Calculated properties

Q: What does MACE-MPA-0 (machine-learned potential) give for Ru2CaSrO6 (I-42m, tetragonal) (under biaxial strain of -1.5% in the (100) plane)?
A: The V/N is 12.1 Å³/atom.

Q: What does PBE+D3(BJ) give for GaIn3Se3S (P3m1, trigonal) (under biaxial strain of +1.5% in the (0001) plane)?
A: The V/N is 28.0 Å³/atom.

Q: What does PBE give for Li8S3O (Pm-3m, cubic) (under biaxial strain of +2.25% in the (001) plane)?
A: The V/N is 14.1 Å³/atom.

Q: What does r2SCAN give for Ru2BiRbO6 (P4/mmm, tetragonal)?
A: The V/N is 12.3 Å³/atom.

Q: What does rigid-ion Morse (force field) give for SnTiBa2O6 (P4/mmm, tetragonal)?
A: The V/N is 13.4 Å³/atom.

Task: estimate the PBE result for AlZn2Ni3 (P4/mmm, tetragonal).
Answer: V/N 12.1 Å³/atom

Q: What does PET-OMat-S (machine-learned potential) give for GeSi2O6 (C222, orthorhombic) (-0.8% [001] uniaxial strain)?
A: The V/N is 14.9 Å³/atom.

Q: What does PET-OMAD-S (machine-learned potential) give for Ti2ZrMoSi4 (Pm) (-2% uniaxial strain along [001])?
A: The V/N is 14.8 Å³/atom.

Q: What does PBE+U give for NaCoS2O8 (Pnnm)?
A: The V/N is 13.2 Å³/atom.

Task: estimate the PBE result for CdPb3SSe3 (R3m, rhombohedral) (under biaxial strain of +1% in the (0001) plane).
Answer: V/N 28.2 Å³/atom

Q: What does PBE give for CoAg (P4/nmm)?
A: The V/N is 14.5 Å³/atom.

Q: What does SevenNet-0 (machine-learned potential) give for Co6ZrGe3Si3 (P-6m2, hexagonal)?
A: The V/N is 12.8 Å³/atom.

Q: What does LDA give for ordered In0.75Ga0.25 (Cmmm, orthorhombic) (P = 2 GPa)?
A: The V/N is 22.3 Å³/atom.

Q: What does PET-OMat-S (machine-learned potential) give for LiMg14Hf (Amm2)?
A: The V/N is 22.4 Å³/atom.

Task: estimate the r2SCAN result for CdSbBiS (P4/nmm, tetragonal) (P = 3 GPa).
Answer: V/N 24.8 Å³/atom

Task: estimate the PBEsol result for TiSnSr2O6 (P4/mmm, tetragonal).
Answer: V/N 12.6 Å³/atom

Task: estimate the r2SCAN result for PbSn6Si3 (Cm, monoclinic) (-1.5% [100] uniaxial strain).
Answer: V/N 30.4 Å³/atom

Task: estimate the PET-MAD-S 1.6 (machine-learned potential) result for SiSbAsO7 (P6_3, hexagonal) (under biaxial strain of +1.6% in the (11-20) plane).
Answer: V/N 14.1 Å³/atom

Task: estimate the PBEsol result for stannite-type GaZn2CuS4 (+1% [001] uniaxial strain).
Answer: V/N 18.8 Å³/atom
Measurements on unstrained GaZn2CuS4 (I-42m) find a volume of 19.03 Å³/atom (299 K, diffraction).

Task: estimate the SevenNet-l3i5 (machine-learned potential) result for RuNi (P4/mmm, tetragonal).
Answer: V/N 12.3 Å³/atom

Task: estimate the PBEsol result for alpha-TeO2 (P41212) (+3% biaxial strain in the (100) plane).
Answer: V/N 14.8 Å³/atom
When unstrained TeO2 (P41212) is measured, the volume is 14.66 Å³/atom (diffraction).

Q: What does PET-OMat-S (machine-learned potential) give for AlScLa2O6 (R-3, rhombohedral)?
A: The V/N is 12.3 Å³/atom.

Task: estimate the PBE+D3 result for SbTe3 (R3m).
Answer: V/N 31.8 Å³/atom

Q: What does PBEsol give for LaSbSc2O6 (R32, rhombohedral) (P = 8 GPa)?
A: The V/N is 12.3 Å³/atom.

Task: estimate the PBE+U result for NiMg3Sr4F16 (Cm, monoclinic).
Answer: V/N 13.9 Å³/atom

Q: What does PBE give for AgInTe2 (P-4m2) (at 1.5 GPa)?
A: The V/N is 33.5 Å³/atom.
Experiment gives AgInTe2 (I-42d) at ambient pressure a volume of 33.02 Å³/atom (diffraction).

Task: estimate the PBE result for tetragonal Ruddlesden-Popper Sr3Hf2O7 (I4/mmm) (+1.6% biaxial strain in the (001) plane).
Answer: V/N 15.4 Å³/atom

Task: estimate the r²SCAN+D3(BJ) result for cubic perovskite cesium calcium fluoride (Pm-3m, cubic).
Answer: V/N 18.3 Å³/atom

Q: What does MACE-MPA-0+D3(BJ) (machine-learned potential) give for In3GaSe2S2 (P3m1)?
A: The V/N is 27.2 Å³/atom.

Q: What does rev-vdW-DF2 give for Au2WS4 (P-42m)?
A: The V/N is 24.6 Å³/atom.

Q: What does revPBE give for WC-type niobium nitride?
A: The V/N is 11.0 Å³/atom.
Experimentally, it has a volume of 10.44 Å³/atom (diffraction).

Task: estimate the PBEsol result for rutile molybdenum dioxide (P4_2/mnm, tetragonal).
Answer: V/N 10.8 Å³/atom
Experimentally, it has a volume of 11.02 Å³/atom (diffraction).